At the r2SCANh level, Li2MnSiSe4 in I-42m (+0.75% biaxial strain in the (001) plane) shows a calculated Eg of 2.90 eV.
At the OFR2 level, ZrRhAs in P4/nmm shows a formation enthalpy of -0.51 eV per atom.
At the r2SCAN meta-GGA level, ZnCN2 in R-3m shows a volume of 10.6 Å^3/atom. Experimentally, ZnCN2 (I-42d) has a volume of 13.16 Å³/atom (293 K, diffraction).
According to rev-vdW-DF2, GeO in P4/nmm has a volume of 14.5 Å^3/atom.
At the MACE-MPA-0 (machine-learned potential) level, Pt₄Au₃Sn in I4/mmm shows a bulk elastic modulus of 172 GPa.
According to DFT (PBEsol), Ta₄ZrFe₅ in P4/mmm (at 6 GPa) has a volume of 13.8 Å^3/atom.
According to TPSS, wurtzite SiC has a calculated Eg of 2.24 eV. Experimentally, it has a band gap of 3.3 eV (2H).
At the DFT (PBEsol) level, PtPdRu₆Si₄ in Pm shows a volume of 13.1 Å^3/atom.
At the r2SCAN meta-GGA level, HfMn2AsP in P4/nmm shows a mean density of states in a window of roughly ±0.4 eV centred on EF of 0.535 states/eV per atom, a spin polarisation in the vicinity of the Fermi level of 16.49 % and a max. atomic spin moment ms of 3.249 μ_B.
According to HSE06+D3(BJ), C4H5NO4Se in P-1 (+2.4% uniaxial strain along [010], other dimensions held) has a calculated minimum vertical band gap of 4.815 eV, a strain-induced change in total energy of 0.177 meV atom⁻¹ and a uniaxial stress (tension positive) of 0.353 GPa.
According to r2SCAN meta-GGA, CsAuF₄ in P4/mmm has a mean density of states in a window of roughly ±0.2 eV centred on EF of 0.154 states/eV per atom.
At the DFT (PBEsol) level, Hf₃GeO in Cmcm (+1.2% uniaxial strain along [100]) shows a mean density of states in a window of roughly ±0.2 eV centred on EF of 0.331 states/eV per atom, a strain-induced change in total energy of 1.214 meV atom⁻¹ and a uniaxial stress (tension positive) of 2.027 GPa.
At the HSE06+D3 level, HfS₃ in Cmcm shows a volume of 20.9 Å^3/atom.
According to DFT (PBEsol), Ti₄InGeN₂ in P-6m2 has a volume of 13.2 Å^3/atom.
According to SCAN+rVV10, CdSnO₂ in Pmm2 has a harmonic mean of the directional hole effective masses of 0.287 m0.
According to HSE06 hybrid DFT, NbMoGa₆ in P4/mmm has a speed of sound (shear waves, polycrystal) of 3.354 km s⁻¹ and a Debye temperature derived from elastic moduli of 444.8 K.